Computed values

Formula  Symmetry  Case  Functional  Remark  Result  experiment
YNiO3  Pnma  (112) surface  DFT (r2SCAN)  -  adsorption energy of whole H2 in r2SCAN -0.16 eV  -
orthorhombic Ba<sub>3</sub>RhZn<sub>3</sub>  Cmcm  neutral zinc vacancy (V<sub>Zn</sub>)  DFT (r2SCAN)  -  change of the net moment by a vacancy 0.97 μB  -
orthorhombic Pt<sub>2</sub>Ga  Pmma  (012) surface  DFT (r2SCAN)  -  work function 5.1 eV  -
tetragonal ZrTi<sub>2</sub>O<sub>6</sub>  P4<sub>2</sub>/mnm  -  DFT (r2SCAN)  -  electronic permittivity by r2SCAN 6.12  -
monoclinic Cu<sub>2</sub>ZnSiSe<sub>2</sub>S<sub>2</sub>  Pc  -  DFT (r2SCAN)  -  net moment 0.0 μB per atom  -
rhombohedral Bi<sub>8</sub>Cd<sub>16</sub>Sb<sub>7</sub>PO<sub>48</sub>  R3  -  r²SCANh  -  volume 13 Å³ per atom  -
orthorhombic silicon monotelluride (SiTe)  Cmc2<sub>1</sub>  -  DFT (r2SCAN)  -  density 4.30 g/cm³; energy above competing phases 75 meV/atom; cohesive energy 3.50 eV/atom  -
monoclinic Ba<sub>2</sub>SiTe<sub>2</sub>Se<sub>2</sub>  P2<sub>1</sub>/m  -  r²SCAN+rVV10  -  shear modulus 16 GPa; Young's modulus 40 GPa  -
orthorhombic Ca<sub>2</sub>CuAg  Amm2  (001) surface  DFT (PBEsol)  -  surface energy 0.6 J/m²  -
tetragonal CaLaAlO<sub>4</sub>  I4mm  (110) surface  band alignment in G0W0 (on r²SCAN's bands)  about 1.4 eV less on a face of like energy  ionisation energy by G0W0 7.40 eV; electron affinity by G0W0 1.96 eV; margin for making oxygen at pH 7 by G0W0 2.15 eV  -
rhombohedral Ba<sub>3</sub>PdAs<sub>2</sub>  R-3m  (01-12) surface  DFT (r2SCAN)  -  ionization potential 2.3 eV  -
tetragonal SrAu<sub>2</sub>Se<sub>2</sub>  I4<sub>1</sub>/amd  -  DFT (r2SCAN)  with most of the surface rearranged  elongation of the equilibrium shape 1; flatness of the equilibrium shape 1.07; share of the equilibrium shape on its main form of face 40 %; mean surface energy of the equilibrium shape 0.38 J/m²; formation energy of a 5 nm particle -0.883 eV per atom; sphericity of the equilibrium shape 0.93  -
monoclinic La<sub>3</sub>SnTe<sub>2</sub>  C2/c  -  r²SCAN+rVV10  -  energy of formation -1.6 eV per atom  -
monoclinic Sr<sub>2</sub>ErBiO<sub>6</sub>  P2<sub>1</sub>/c  -  hybrid DFT (HSE06)  4f levels left out  theoretical band gap 4.0 eV  -
orthorhombic AgGe<sub>2</sub>Te<sub>3</sub>  Immm  (103) surface  DFT (r2SCAN)  on (103), next to Ge and Te  transition-state energy for splitting H2 in r2SCAN 1.20 eV  -
cubic HfMnFe<sub>4</sub>  F-43m  (311) surface  DFT (r2SCAN)  -  surface energy 2.3 J/m²  -
HfZr15O32  P1  -  DFT (r2SCAN)  -  theoretical band gap 4.2 eV  -
hexagonal perovskite-related Ba<sub>7</sub>Nb<sub>4</sub>MoO<sub>20</sub>  -  -  hybrid DFT (HSE06)  -  theoretical band gap 3.6 eV  -
tetragonal WBe<sub>4</sub>Cd<sub>3</sub>Sn<sub>8</sub>P<sub>16</sub>  I-4  -  DFT (r2SCAN)  -  density 4.65 g/cm³; energy above competing phases 114 meV/atom; cohesive energy 3.48 eV/atom; states at Fermi level 0.05 per eV per atom  -
wurtzite-stannite copper zinc germanium sulfide  Pmn2<sub>1</sub>  -  the study of doping limits (r²SCAN, against HSE06's band edges)  -  n-type doping limit below the conduction-band bottom 0.91 eV; p-type doping limit above the valence-band top 0.19 eV  -
orthorhombic In<sub>4</sub>S<sub>3</sub>  Pnnm  -  r²SCAN+rVV10  -  bulk modulus 36 GPa  -
orthorhombic titanium nitride fluoride (TiNF)  Pmmn  -  optB86b-vdW  -  net moment 0.0 μB per atom  -
chalcopyrite silver gallium selenide  -  -  HSE06+D3  -  volume 24 Å³ per atom  volume = 24.42 Å³/atom (diffraction)
monoclinic HoIn<sub>7</sub>Sb<sub>24</sub>S<sub>48</sub>  Cm  -  HSE06+D3  -  energy of formation -0.3 eV per atom  -